{"formula": "Li2AgSb (lithium silver antimonide)", "sg": "Cmcm", "xc": "MACE-MPA-0 (machine-learned potential)", "remark": "without LO-TO splitting", "highest zone-center phonon frequency [cm-1]": 348}
{"formula": "SrMgCl4", "sg": "Cmc21", "xc": "GGA-PBE", "remark": "without LO-TO splitting", "highest zone-center phonon frequency [cm-1]": 301}
{"formula": "ordered In0.25Ga0.75Se0.5S0.5", "sg": "P3m1", "case": "-3% uniaxial deformation along [1-100]", "xc": "PBE+D3(BJ)", "remark": "without LO-TO splitting", "highest zone-center phonon frequency [cm-1]": 328}
{"formula": "Br2GeIRb", "sg": "P4/mmm", "xc": "PBE+SOC", "remark": "without LO-TO splitting", "highest zone-center phonon frequency [cm-1]": 71}
{"formula": "Ba2ZrTiO6", "sg": "P4/mmm", "case": "+1% biaxial strain in the (100) plane, other dimensions held", "xc": "PET-MAD-S 1.6 (machine-learned potential)", "remark": "without LO-TO splitting", "highest zone-center phonon frequency [cm-1]": 658}
{"formula": "ordered HfSe1.5S1.5", "case": "2D sheet", "xc": "MACE-MPA-0 (machine-learned potential)", "remark": "doubtful; without LO-TO splitting", "highest zone-center phonon frequency [cm-1]": 482}
{"formula": "ordered Ba0.5Sr0.5ZrO3", "sg": "Amm2", "case": "initial space group Amm2", "xc": "MACE-MPA-0 (machine-learned potential)", "remark": "without LO-TO splitting", "highest zone-center phonon frequency [cm-1]": 748}
{"formula": "AsB2Sb", "sg": "P3m1", "case": "under biaxial strain of -0.8% in the (0001) plane", "xc": "GGA-PBE", "remark": "without LO-TO splitting", "highest zone-center phonon frequency [cm-1]": 658}
{"formula": "RuSe2 (ruthenium selenide)", "sg": "Pnnm", "case": "-0.8% uniaxial deformation along [010]", "xc": "GGA-PBEsol", "remark": "without LO-TO splitting", "highest zone-center phonon frequency [cm-1]": 292}
{"formula": "Ni3S2", "sg": "R32", "case": "-3% biaxial strain in the (0001) plane", "xc": "MACE-MPA-0 (machine-learned potential)", "remark": "without LO-TO splitting", "highest zone-center phonon frequency [cm-1]": 327, "measured": "unstrained Ni3S2 (R32): highest zone-centre phonon = 351 cm⁻¹ (Raman)"}
{"formula": "anatase O2Ti", "sg": "I41/amd", "case": "under biaxial strain of +1% in the (001) plane", "xc": "Buckingham (force field)", "remark": "without LO-TO splitting", "highest zone-center phonon frequency [cm-1]": 785, "measured": "unstrained O2Ti (anatase, I41/amd): highest zone-centre phonon = 639 cm⁻¹ (powder, Raman)"}
{"formula": "ordered AlSb0.75P0.25", "sg": "P-43m", "case": "under biaxial strain of -3% in the (001) plane", "xc": "GGA-PBEsol", "remark": "without LO-TO splitting", "highest zone-center phonon frequency [cm-1]": 382}
{"formula": "GaAl3N4", "sg": "Pm", "case": "-1% biaxial strain in the (010) plane", "xc": "GGA-PBEsol", "remark": "without LO-TO splitting", "highest zone-center phonon frequency [cm-1]": 736}
{"formula": "Ga4N3P", "sg": "P-43m", "xc": "GGA-PBE", "remark": "without LO-TO splitting", "highest zone-center phonon frequency [cm-1]": 531}
{"formula": "Li2O (lithium oxide)", "sg": "Pn-3m", "xc": "GGA-PBEsol", "remark": "doubtful; without LO-TO splitting", "highest zone-center phonon frequency [cm-1]": 746, "measured": "Li2O (antifluorite, Fm-3m): highest zone-centre phonon = 520 cm⁻¹ (powder, Raman spectroscopy)"}
{"formula": "cubic GaN", "xc": "LAK", "remark": "without LO-TO splitting", "highest zone-center phonon frequency [cm-1]": 493, "measured": "highest zone-centre phonon = 552 cm⁻¹"}